PBEsol on HSE06 bands + SOC gives zinc-blende AlP (space group F$\bar{4}$3m) ((001) plane strained biaxially by -1.2%) an orientation-averaged electron mobility at room temperature of 598.3 cm²/(V s), a mean electron mobility in the plane of strain at room temperature of 518.3 cm²/(V s), a μ$_n$ (300 K, normal to strain plane) of 758.3 cm²/(V s), a one-third of the trace of the hole mobility tensor at room temperature of 143.4 cm²/(V s), an average hole drift mobility in the plane of strain at room temperature of 150.8 cm²/(V s) and an out-of-plane hole mobility at room temperature (normal to the strain plane) of 128.5 cm²/(V s). Experimentally, unstrained AlP (zincblende, F-43m) has an electron mobility of 80 cm²/(V s) (300 K, intrinsic). PBEsol on HSE06 bands + SOC predicts that cubic BAs has an orientation-averaged electron mobility at room temperature of 1346 cm²/(V s), a mean electron mobility in the plane of strain at room temperature of 1346 cm²/(V s), a μ$_n$ (300 K, normal to strain plane) of 1346 cm²/(V s), a one-third of the trace of the hole mobility tensor at room temperature of 2144 cm²/(V s), an average hole drift mobility in the plane of strain at room temperature of 2144 cm²/(V s) and an out-of-plane hole mobility at room temperature (normal to the strain plane) of 2144 cm²/(V s). PBEsol on HSE06 bands + SOC gives BAlP2 (space group P3m1) an orientation-averaged electron mobility at room temperature of 605.9 cm²/(V s), a basal-plane electron mobility at room temperature of 542.0 cm²/(V s), an electron mobility along the c axis at room temperature of 733.6 cm²/(V s), a one-third of the trace of the hole mobility tensor at room temperature of 271.6 cm²/(V s), a 300 K ab-plane hole mobility μ$_h$ of 331.6 cm²/(V s) and a hole mobility parallel to c at room temperature of 151.5 cm²/(V s). PBEsol on HSE06 bands + SOC predicts that antifluorite K$_2$Se (under 3 GPa) has an orientation-averaged electron mobility at room temperature of 74.47 cm²/(V s). PBEsol on HSE06 bands + SOC gives ZnTe (space group F$\bar{4}$3m) ((001) plane strained biaxially by +0.8%) an orientation-averaged electron mobility at room temperature of 1419 cm²/(V s), a mean electron mobility in the plane of strain at room temperature of 1418 cm²/(V s), a μ$_n$ (300 K, normal to strain plane) of 1421 cm²/(V s), a one-third of the trace of the hole mobility tensor at room temperature of 177.3 cm²/(V s), an average hole drift mobility in the plane of strain at room temperature of 164.4 cm²/(V s) and an out-of-plane hole mobility at room temperature (normal to the strain plane) of 203.0 cm²/(V s). Experiment gives unstrained ZnTe (F-43m) an electron mobility of 340 cm²/(V s) (298 K) and a hole mobility of 100 cm²/(V s) (298 K). PBEsol on HSE06 bands + SOC gives ScAl2N3 (space group P3m1) (+1% uniaxial strain along [0001]) an orientation-averaged electron mobility at room temperature of 53.12 cm²/(V s), a μ$_n$ (∥ stress, 300 K) of 76.46 cm²/(V s), an average μ$_e$ perpendicular to the stress direction at room temperature of 41.45 cm²/(V s), a one-third of the trace of the hole mobility tensor at room temperature of 13.64 cm²/(V s), a hole mobility parallel to the applied stress at room temperature of 7.277 cm²/(V s) and a μ$_p$ (⊥ stress, avg., 300 K) of 16.82 cm²/(V s). PBEsol on HSE06 bands + SOC predicts that B3 BeSe (uniaxial strain ε = +2.4% along [110]) has an orientation-averaged electron mobility at room temperature of 569.2 cm²/(V s), a μ$_n$ (∥ stress, 300 K) of 774.8 cm²/(V s), an average μ$_e$ perpendicular to the stress direction at room temperature of 466.4 cm²/(V s), a one-third of the trace of the hole mobility tensor at room temperature of 346.6 cm²/(V s), a hole mobility parallel to the applied stress at room temperature of 203.2 cm²/(V s) and a μ$_p$ (⊥ stress, avg., 300 K) of 418.3 cm²/(V s). PBEsol on HSE06 bands + SOC predicts that rock-salt CaS (space group Fm$\bar{3}$m) (uniaxial strain ε = -1% along [001]) has an orientation-averaged electron mobility at room temperature of 83.92 cm²/(V s), a μ$_n$ (∥ stress, 300 K) of 81.22 cm²/(V s) and an average μ$_e$ perpendicular to the stress direction at room temperature of 85.27 cm²/(V s). PBEsol on HSE06 bands + SOC gives GaAlN$_2$ (space group P3m1) ((0001) plane strained biaxially by +2.4%) an orientation-averaged electron mobility at room temperature of 1055 cm²/(V s), a mean electron mobility in the plane of strain at room temperature of 1195 cm²/(V s), a μ$_n$ (300 K, normal to strain plane) of 773.2 cm²/(V s), a one-third of the trace of the hole mobility tensor at room temperature of 81.98 cm²/(V s), an average hole drift mobility in the plane of strain at room temperature of 39.83 cm²/(V s) and an out-of-plane hole mobility at room temperature (normal to the strain plane) of 166.3 cm²/(V s). In the lab, Al0.5Ga0.5N (alloy, P63mc) shows an electron mobility of 33.6 cm²/(V s) (film, doped, 1.4e+18 carriers per cm³, 295 K, Hall mobility, van der Pauw Hall effect). In the lab, Al0.5Ga0.5N (alloy, wurtzite, P63mc) shows a hole mobility of 2.7 cm²/(V s) (film, 2.2e+17 carriers per cm³, p-type, Mg-doped, on AlN/sapphire template). PBEsol on HSE06 bands + SOC gives cassiterite (SnO$_2$) ((001) plane strained biaxially by -3%) an orientation-averaged electron mobility at room temperature of 293.0 cm²/(V s), a mean electron mobility in the plane of strain at room temperature of 247.9 cm²/(V s) and a μ$_n$ (300 K, normal to strain plane) of 383.2 cm²/(V s). When SnO2 (P42/mnm) is measured, the electron mobility is 260 cm²/(V s) (single crystal, undoped). PBEsol on HSE06 bands + SOC predicts that CdMgS$_2$ (space group P3m1) has an orientation-averaged electron mobility at room temperature of 252.4 cm²/(V s), a basal-plane electron mobility at room temperature of 266.5 cm²/(V s), an electron mobility along the c axis at room temperature of 224.1 cm²/(V s), a one-third of the trace of the hole mobility tensor at room temperature of 17.34 cm²/(V s), a 300 K ab-plane hole mobility μ$_h$ of 22.48 cm²/(V s) and a hole mobility parallel to c at room temperature of 7.042 cm²/(V s). PBEsol on HSE06 bands + SOC predicts that 2H-SiC (under 10 GPa) has an orientation-averaged electron mobility at room temperature of 1596 cm²/(V s), an electron mobility along the c axis at room temperature of 2001 cm²/(V s), a one-third of the trace of the hole mobility tensor at room temperature of 121.2 cm²/(V s), a 300 K ab-plane hole mobility μ$_h$ of 128.0 cm²/(V s) and a hole mobility parallel to c at room temperature of 107.8 cm²/(V s). In the lab, SiC (4H) shows a hole mobility of 120 cm²/(V s) (298 K, low field, doping below 1e15 cm-3). In the lab, SiC (4H, P63mc) at ambient pressure shows an electron mobility of 0.1 m²/(V s) (along c), a hole mobility of 120 cm²/(V s) (in the basal plane, 298 K) and a hole mobility of 120 cm²/(V s) (along c, 298 K). In the lab, SiC (phase not stated) at ambient pressure shows an electron mobility of 400 cm²/(V s). PBEsol on HSE06 bands + SOC predicts that 2H-SnS$_2$ ((0001) plane strained biaxially by +0.75%) has an orientation-averaged electron mobility at room temperature of 74.16 cm²/(V s), a mean electron mobility in the plane of strain at room temperature of 78.01 cm²/(V s), a μ$_n$ (300 K, normal to strain plane) of 66.46 cm²/(V s), a one-third of the trace of the hole mobility tensor at room temperature of 21.06 cm²/(V s), an average hole drift mobility in the plane of strain at room temperature of 6.231 cm²/(V s) and an out-of-plane hole mobility at room temperature (normal to the strain plane) of 50.72 cm²/(V s). In the lab, SnS2 (P-3m1) shows an electron mobility of 18 cm²/(V s) (Hall mobility, n-type). PBEsol on HSE06 bands + SOC predicts that sphalerite (ZnS) has an orientation-averaged electron mobility at room temperature of 458.8 cm²/(V s) and a one-third of the trace of the hole mobility tensor at room temperature of 47.51 cm²/(V s). In experiments on it, the electron mobility is 165 cm²/(V s) (zincblende, 300 K, intrinsic) and the hole mobility is 0.001 m²/(V s) (cubic, 298 K). PBEsol on HSE06 bands + SOC gives zinc-blende ZnSe (space group F-43m) an orientation-averaged electron mobility at room temperature of 799.4 cm²/(V s), a mean electron mobility in the plane of strain at room temperature of 799.4 cm²/(V s), a μ$_n$ (300 K, normal to strain plane) of 799.4 cm²/(V s), a one-third of the trace of the hole mobility tensor at room temperature of 77.03 cm²/(V s), an average hole drift mobility in the plane of strain at room temperature of 77.03 cm²/(V s) and an out-of-plane hole mobility at room temperature (normal to the strain plane) of 77.03 cm²/(V s). Measurements on it find an electron mobility of 530 cm²/(V s) (zincblende, 298 K) and a hole mobility of 28 cm²/(V s) (zincblende, 300 K, intrinsic). PBEsol on HSE06 bands + SOC gives ScInAl$_2$N$_4$ (space group R3m) an orientation-averaged electron mobility at room temperature of 150.1 cm²/(V s), a basal-plane electron mobility at room temperature of 164.9 cm²/(V s), an electron mobility along the c axis at room temperature of 120.5 cm²/(V s), a one-third of the trace of the hole mobility tensor at room temperature of 91.47 cm²/(V s), a 300 K ab-plane hole mobility μ$_h$ of 41.94 cm²/(V s) and a hole mobility parallel to c at room temperature of 190.5 cm²/(V s). PBEsol on HSE06 bands + SOC gives rock-salt MgS (space group Fm$\bar{3}$m) an orientation-averaged electron mobility at room temperature of 140.1 cm²/(V s). PBEsol on HSE06 bands + SOC predicts that BGaP$_2$ (space group R3m) has an orientation-averaged electron mobility at room temperature of 487.4 cm²/(V s), a basal-plane electron mobility at room temperature of 452.7 cm²/(V s), an electron mobility along the c axis at room temperature of 556.6 cm²/(V s), a one-third of the trace of the hole mobility tensor at room temperature of 565.7 cm²/(V s), a 300 K ab-plane hole mobility μ$_h$ of 721.9 cm²/(V s) and a hole mobility parallel to c at room temperature of 253.3 cm²/(V s). PBEsol on HSE06 bands + SOC gives antifluorite Mg$_2$Si (uniaxial strain ε = -2.25% along [110]) an orientation-averaged electron mobility at room temperature of 508.6 cm²/(V s), a μ$_n$ (∥ stress, 300 K) of 365.5 cm²/(V s), an average μ$_e$ perpendicular to the stress direction at room temperature of 580.1 cm²/(V s), a one-third of the trace of the hole mobility tensor at room temperature of 281.1 cm²/(V s) and a hole mobility parallel to the applied stress at room temperature of 583.1 cm²/(V s). When unstrained Mg2Si (Fm-3m) is measured, the electron mobility is 405 cm²/(V s) (300 K, Hall mobility). When unstrained Mg2Si (antifluorite, Fm-3m) is measured, the hole mobility is 70 cm²/(V s) (298 K). PBEsol on HSE06 bands + SOC predicts that AlB3N4 (space group P-43m) (+1.12% shear strain between [110] and [001]) has an orientation-averaged electron mobility at room temperature of 714.0 cm²/(V s) and a one-third of the trace of the hole mobility tensor at room temperature of 186.1 cm²/(V s). PBEsol on HSE06 bands + SOC gives CsAu (space group Pm$\bar{3}$m) ((110) plane strained biaxially by -2.4%) an orientation-averaged electron mobility at room temperature of 204.3 cm²/(V s), a mean electron mobility in the plane of strain at room temperature of 207.5 cm²/(V s), a μ$_n$ (300 K, normal to strain plane) of 198.1 cm²/(V s), a one-third of the trace of the hole mobility tensor at room temperature of 541.5 cm²/(V s), an average hole drift mobility in the plane of strain at room temperature of 562.4 cm²/(V s) and an out-of-plane hole mobility at room temperature (normal to the strain plane) of 499.7 cm²/(V s). PBEsol on HSE06 bands + SOC predicts that B4 ZnO has an orientation-averaged electron mobility at room temperature of 314.1 cm²/(V s), a basal-plane electron mobility at room temperature of 339.2 cm²/(V s) and an electron mobility along the c axis at room temperature of 264.0 cm²/(V s). Measurements on it find an electron mobility of 205 cm²/(V s) (wurtzite, highest observed; often 100-150), an electron mobility of 150 cm²/(V s) (in the basal plane) and an electron mobility of 170 cm²/(V s) (wurtzite, single crystal, along c, 300 K, Hall mobility). PBEsol on HSE06 bands + SOC gives antifluorite K$_2$Te (under 1.5 GPa) an orientation-averaged electron mobility at room temperature of 83.36 cm²/(V s). PBEsol on HSE06 bands + SOC gives rock-salt SrTe an orientation-averaged electron mobility at room temperature of 71.04 cm²/(V s) and a one-third of the trace of the hole mobility tensor at room temperature of 53.53 cm²/(V s).